Computed values

In₂PAs (space group P-4m2, no. 115), [100] axis strained uniaxially by +2%
functional: PBE+D3(BJ)
volume: 27.3 Å³/atom

NbVS₄ (space group P-6m2, no. 187)
functional: PBE+D3(BJ)
volume: 17.6 Å³/atom

Ga₂InN₃ (space group Immm, no. 71)
functional: PBEsol
volume: 10.5 Å³/atom

Ge3Si2C (space group P3m1), +2% biaxial strain in the (11-20) plane
functional: GFN1-xTB (tight binding)
volume: 20.1 Å³/atom

Si4GeSn3 (space group Cmm2), +0.8% biaxial strain in the (001) plane
functional: GFN1-xTB (tight binding)
volume: 25.8 Å³/atom

wurtzite gallium(III) arsenide (space group P6₃mc, no. 186)
functional: PBE
volume: 24.0 Å³/atom
observed: GaAs (F-43m): volume = 22.59 Å³/atom (diffraction)

BaCaZr2O6 (space group P4/mmm)
functional: LDA
volume: 13.9 Å³/atom

Ti₃V₂N₅ (space group R-3m, no. 166), at 5 gigapascals
functional: GFN1-xTB (tight binding)
volume: 8.2 Å³/atom